Compound & Symmetry & System & Functional & Remark & Result & experiment \\
\hline
hexagonal Ti₆GaAs & P-6m2 & +2% biaxial strain in the (0001) plane & RPBE & - & DOS within ~0.2 eV of E_F 0.905 states/eV per atom & - \\
orthorhombic VSClBr & Imm2 & - & rSCAN & - & DOS within ~0.2 eV of E_F 0.250 states/eV per atom; average electron speed at the Fermi level 1.797 10⁵ m/s; spin polarisation near the Fermi level 97.62 %; largest atomic spin magnetic moment 1.543 Bohr magnetons & - \\
CdSnI₄ & - & 2D slab & PBE & - & mean nearest-neighbour (NN) spacing 3.077 angstrom; thickness t measured between outermost atomic centres 3.623 angstrom; a-axis lattice constant 4.429 angstrom; lattice parameter b 7.790 angstrom; mean Cd-site bond distance (CN = 6) 3.053 angstrom & - \\
Al2NP & P3m1 & - & SevenNet-0 (machine-learned potential) & - & lowest Γ-point phonon frequency excluding acoustic modes (imaginary reported as negative) 153.4 cm⁻¹ & - \\
skippenite (Bi₂Se₂Te) & R-3m & -0.8% uniaxial strain along [11-20] & PBE+D3(BJ) & - & crystallographic density D_x 7.860 g/cc; mean nearest-neighbour (NN) spacing 2.943 angstrom; minimum first-shell distance around Bi 2.874 angstrom; distance from bismuth to the furthest atom in its first coordination sphere 3.220 angstrom & unstrained Bi2Se2Te (skippenite, R-3m): density = 7.94 g/cm³ (calculated from X-ray cell) \\
rhombohedral Ta₃Ni₈Al & R3m & - & PBEsol & - & DOS within ~0.4 eV of E_F 1.008 states/eV per atom & - \\
orthorhombic ordered Sn₀.₅Si₀.₅O₂ & Cmmm & - & LDA & without LO-TO splitting & ω_max(Γ) 847 cm⁻¹ & - \\
tetragonal LaNbSe₄ & I4₁/a & -1% biaxial strain in the (001) plane & PBE & - & calculated energy band gap 0.8 eV & - \\
orthorhombic CdZnGeO₄ & Imma & +1.5% biaxial strain in the (010) plane, other dimensions held & PBEsol & - & average electron effective mass 0.18 m₀ & - \\
hexagonal Cr₃Fe₃Sn₂ & P-6m2 & -1% uniaxial strain along [0001] & PBE & - & average transverse strain 0.291 % & - \\
monoclinic Ge₈SSe₄Te₃ & Pm & - & r2SCAN+rVV10 & - & hole eff. mass (directional harmonic avg.) 0.424 m₀ & - \\
trigonal Se & P3221 & - & LDA & - & calculated energy band gap 0.3 eV & band gap = 1.8 eV (0 K) \\
SnBiSbTe4 & - & sheet & r2SCAN & doubtful & VBM depth below vacuum 5.2 eV & - \\
trigonal NiZnInAs & P3m1 & - & LDA & doubtful: it includes the strain energy of another functional's geometry & heat of formation -0.1 eV/atom & - \\
tetragonal CoPtCuNi & P4mm & - & PET-OMat-S (machine-learned potential) & - & Hill shear modulus 84.70 GPa; polycrystalline Young's modulus (Hill) 220.6 GPa; elastic stiffness coefficient c11 328.4 GPa; elastic stiffness coefficient c12 102.9 GPa; elastic stiffness coefficient c13 153.0 GPa; elastic stiffness coefficient c33 214.3 GPa & - \\
orthorhombic AgGaS₂ & Pmn2₁ & - & r2SCAN & - & a-axis lattice constant 3.855 angstrom; lattice parameter b 8.052 angstrom; unit cell dimension c 5.613 angstrom; crystallographic density D_x 4.607 g/cc; mean nearest-neighbour (NN) spacing 2.295 angstrom; shortest distance between silver and a neighbouring atom 2.503 angstrom & AgGaS2 (I-42d): density = 4.58 g/cm³ \\
orthorhombic W₂MoO₉ & Cmmm & - & PW91 & - & calculated minimum direct energy gap 0.423 eV & - \\
orthorhombic InS & Pnnm & - & PBEsol & - & distance from indium to the furthest atom in its first coordination sphere 2.772 angstrom & - \\
hexagonal-diamond Ge & - & +2% uniaxial strain along [11-20] & PET-OMAD-S (machine-learned potential) & - & strain energy 2.589 meV atom⁻¹; stress along the uniaxial loading direction (positive for tension) 1.781 GPa & - \\
trigonal La₂BiAl₃O₉ & P-3m1 & - & r2SCAN & doubtful & average electron effective mass 0.46 m₀ & - \\
rhombohedral ordered AlAs₀.₅Sb₀.₅ & R3m & -0.75% biaxial strain in the (0001) plane & PBE & - & strain energy 1.267 meV atom⁻¹; mean in-plane stress σ_∥ (positive = tensile) -0.971 GPa & - \\
W3HfO8 & P2/m & - & PBE & - & mean Hf-site bond distance (CN = 6) 2.070 angstrom & - \\
trigonal MoAlGe & P3₂12 & +2.4% biaxial strain in the (0001) plane & PBEsol & - & DOS within ~0.2 eV of E_F 0.584 states/eV per atom; strain energy 18.26 meV atom⁻¹; mean in-plane stress σ_∥ (positive = tensile) 7.864 GPa & - \\
orthorhombic CaTi₂O₄ & Cmcm & - & PBEsol+U & - & calculated energy band gap 0.0 eV & - \\
orthorhombic InAlAsSb & Pmm2 & on the lattice of InAlPSb & PBE & - & DOS within ~0.2 eV of E_F 0.374 states/eV per atom & - \\
Na3As-type Na₃Sb & - & - & GW (G₀W₀@PBE) & - & calculated minimum direct energy gap 1.037 eV & band gap = 1.1 eV (hexagonal, n-type photocathode) \\
orthorhombic Cu₂Zn₃O₅ & Imm2 & - & SevenNet-l3i5 (machine-learned potential) & - & heat of formation -1.0 eV/atom & - \\
tetragonal MnFePd₃Ni₃ & P4mm & -1.5% biaxial strain in the (001) plane, other dimensions held & PBE & - & magnetic moment per atom 1.2 Bohr magnetons per atom & - \\
tetragonal Sr₂SnZrO₆ & P4/mmm & at 12 GPa & PBEsol & - & a-axis lattice constant 5.648 angstrom; unit cell dimension c 4.019 angstrom; crystallographic density D_x 6.232 g/cc; mean nearest-neighbour (NN) spacing 2.160 angstrom; minimum first-shell distance around O 1.984 angstrom; distance from oxygen to the furthest atom in its first coordination sphere 2.010 angstrom & - \\
Mo6Cu7 & R-3m & +1% biaxial strain in the (0001) plane & PBEsol & - & out-of-plane strain normal to (0001) -0.747 % & - \\
cubic perovskite KMnF₃ & Pm-3m & no spin & PBEsol & - & V/N 12 A^3/atom & KMnF3 (Pm-3m): volume = 14.66 Å³/atom (190 K, diffraction) \\
orthorhombic NaV₂O₅ & Pmmn & started as Pmmn & r2SCAN0 & - & calculated energy band gap 2.0 eV & optical gap = 0.9 eV (single crystal, 300 K, ellipsometry) \\